First-principles data

With r²SCAN+rVV10, we obtain for InZnSbTe [Cc, No. 9] a theoretical density of 5.67 g cm⁻³, an energy relative to competing phases of 47 meV per atom and a cohesive energy of 2.73 eV per atom.
Calculations on Zr5Al2B8 [P-3m1] with r2SCAN yield an atomic volume of 12.2 Å³/atom.
With HSE06, we obtain for the calcium tantalum oxide Ca4Ta6O19 [I23, No. 197] a formation energy of -3.03 eV per atom.
Calculations on AlB2-type MgB2 [P6/mmm, No. 191] with phonons alone in r²SCAN, at 300 K yield a r2SCAN electron mean free path at 300 K of 18.4 nm.
Calculations on ScSbO4 [Cmmm] with r2SCAN yield an αV/3 at 300 K (r2SCAN, full QHA) of 4.2 ×10⁻⁶ K⁻¹, a proportion of the positive part of the thermal expansion coefficient α at 300 K cancelled by phonons with Grüneisen parameter γ < 0, from the r2SCAN functional of 11 % and a r2SCAN-calculated κph/CLTE at T = 300 K of 8.43 MW/m.
With r2SCAN, we obtain for the niobium selenide Nb2Se [P4/nmm, No. 129] a modulus of elasticity in shear of 37 GPa and an E-modulus of 93 GPa.
Calculations on the lead tin oxide Pb2SnO6 [P42/mnm, No. 136] (temperature: 300, grain: 50) with Boltzmann equation in PET-MAD, on a structure that the potential relaxed and DFT didn't yield a relative coherence contribution to the lattice thermal conductivity at 300 K (BTE, machine-learned potential) of 2.55 %, a relative contribution of four-phonon processes to the scattering of heat-carrying modes at 300 K, from the Boltzmann transport equation with a machine-learned potential of 7.0 %, a phonon MFP at 50% of cumulative κL at 300 K from the Boltzmann transport equation with an MLIP of 47.6 nm, a lattice contribution to the a-axis thermal conductivity at 300 K (MLFF + BTE) of 13.93 W/m·K, a lattice thermal conductivity κb at 300 K from BTE calculations with an ML potential of 13.93 W/m·K and a MLIP-based BTE lattice thermal conductivity along c at 300 K of 12.42 W/m·K.
With HSE06, we obtain for SrCaMg4BiSb3 [P21/m] a calculated minimum direct band gap of 1.22 eV.
Calculations on GaSbSe [P-3m1, No. 164] with r²SCAN+rVV10 yield a formation energy of -0.39 eV per atom.
Calculations on the barium lanthanum silver selenide Ba2LaAg5Se6 [C2/m, No. 12] with r²SCAN's bands fitted to HSE06's (with spin-orbit coupling) yield a band gap used in the calculation (HSE06 with spin-orbit coupling) of 1.93 eV.
With HSE06, we obtain for CrAgP2S6 [P312, No. 149] a calculated minimum direct band gap of 1.84 eV. Experiment gives CrAgP2S6 (P2/c) an optical gap of 1.32 eV (300 K, absorption onset from transmission and reflection).
Calculations on the lithium iridium hydride Li4IrH5 [I4/m, No. 87] with r2SCAN yield a bulk modulus of 51 GPa.
With r2SCAN, we obtain for the cesium lead germanide Cs2PbGe [I41cd, No. 110] a total magnetic moment per atom of 0.00 Bohr magnetons per atom.
Calculations on the palladium platinum beryllium boride PdPtBe4B4 [Pmmm, No. 47] with r2SCAN yield a calculated band gap of 0.00 eV.
With r2SCAN, we obtain for the scandium tantalum boride ScTaB4 [Pbam, No. 55] a formation energy of -0.67 eV per atom.
With r²SCAN+U, we obtain for FeRh15O24 [Pc] a modulus of elasticity in shear of 119 GPa and an E-modulus of 309 GPa.
Calculations on Ti2Nb3W5Si8N22 [P-6m2] with r²SCAN, from the optical spectrum yield a plasma frequency of the Drude term of 2.70 eV.
With r2SCAN, we obtain for TiBeGe [P63/mmc] (spin-orbit: if heavy) a r2SCAN resistivity of a square wire of width 8 nm at 300 K, including any spin-orbit correction of 45.2 μΩ cm.
Calculations on the vanadium tungsten oxide VW6O12 [R-3, No. 148] with r2SCAN yield a theoretical density of 9.13 g cm⁻³, an energy relative to competing phases of 45 meV per atom and a cohesive energy of 6.61 eV per atom.
Calculations on the cesium lanthanum indium iodide CsLaIn4I8 [P1, No. 1] with r²SCAN+rVV10 yield a max. AOFM for longitudinal acoustic waves of 739.10 10⁻¹⁵ s³/kg, a largest Brillouin scattering figure of merit n⁷p²/ρv of 3716 10⁻⁹ m² s/kg, a pressure coefficient of the mean refractive index of 132.36 10⁻³ per GPa and a largest stress-optical coefficient of 159.81 per TPa.
Calculations on the tantalum vanadium oxide TaV3O6 [R3, No. 146] (temperature: 300) with Boltzmann equation in r²SCAN+U (remark: without scattering by spins) yield an average lattice thermal conductivity at 300 K (r2SCAN+U) of 14.3 W/m·K, a lattice thermal conductivity along the least conductive direction at 300 K (BTE, r2SCAN+U) of 13.82 W/m·K and a lattice thermal conductivity anisotropy κ_max/κ_min at 300 K (r2SCAN+U, BTE) of 1.11.
With r2SCAN, we obtain for the (021) surface of Re2RuB6 [Cmcm] a WF of 5.28 eV.
Calculations on a (11-22) slab of PtRh3Y3LaSbTe3 [P63mc, No. 186] with r²SCAN+rVV10 yield a surface formation energy of 1.26 J/m^2.
Calculations on the strontium lead selenide SrPbSe2 [I41/amd, No. 141] with r²SCAN+rVV10 yield a modulus of elasticity in shear of 28 GPa and an E-modulus of 71 GPa.
Calculations on Ti4GeSi7 [P-1] with G₀W₀@r²SCAN yield a G0W0 electron lifetime at 2 eV of 8.3 fs, an electron IMFP at 2 eV (G0W0) of 2.0 nm, an electron IMFP at 5 eV (G0W0) of 0.9 nm, a G0W0 quasiparticle lifetime of holes 2 eV below the Fermi level of 11.3 fs and an inelastic mean free path (IMFP) of 2 eV holes from G₀W₀ of 5.3 nm.
With Meep, on r²SCAN+U, we obtain for the manganese platinum oxide MnPt3O4 [Pm-3n, No. 223] a wire-grid polarizer extinction ratio at 365 nm of 18.7 dB and a 365 nm transmittance as a wire-grid polarizer of 69 %.
Calculations on the magnesium ruthenium oxide MgRu2O8 [P1, No. 1] with r²SCAN+rVV10 yield an atomic volume of 16.2 Å³/atom.
Calculations on the ruthenium titanium germanide Ru2TiGe [Fm-3m, No. 225] (temperature: 300) with Boltzmann equation in r²SCAN yield a mean phonon Γ/ω at 300 K (r2SCAN BTE) of 0.28 % and a proportion of κL due to wave-like phonon tunnelling at 300 K (Boltzmann equation, r2SCAN) of 0.46 %.
Calculations on a (001) slab of bismuth titanium fluoride BiTiF7 [P21, No. 4] with r2SCAN yield an ionization potential (IP) of 9.60 eV.
Calculations on In6Cd4Sb12Te [I-43m, No. 217] (temperature: 300, bands: hse06, carriers: electrons, doping: 19) with AMSET without the carriers' screening of phonons (r²SCAN's bands fitted to HSE06's, with spin-orbit coupling) yield an AMSET-predicted Seebeck coefficient α at 300 K for 10¹⁹ cm⁻³ electron doping of -351 μV/K, an AMSET-calculated power factor (PF) at 300 K, maximised over electron concentration of 21.0 μW/(cm K²), a maximum n-type power factor along the best axis at 300 K (AMSET) of 21.0 μW/(cm K²), a ratio of the maximum n-type power factor along the best axis to the worst-axis power factor at the same carrier concentration (AMSET, 300 K) of 1.0 and a peak n-type ZT at 300 K with an assumed lattice thermal conductivity of 0.49.
Calculations on Ag3PSe4 [Pmn21, No. 31] (temperature: 600, bands: hse06, doping: 21) with Boltzmann transport at a constant relaxation time (r²SCAN's bands fitted to HSE06's, with spin-orbit coupling) yield a maximum p-type power factor at 600 K (τ = 10 fs) of 27.4 μW/(cm K²), a best-axis power factor S²σ at optimal hole doping at 600 K for a relaxation time of 10 fs of 52.6 μW/(cm K²) and a p-type power factor anisotropy at 600 K (best-axis peak over worst-axis value at the same doping) of 5.0.
Calculations on the (20-1) surface of In3AsTe3 [Cm] with r²SCAN+rVV10 yield a surface formation energy of 0.49 J/m^2.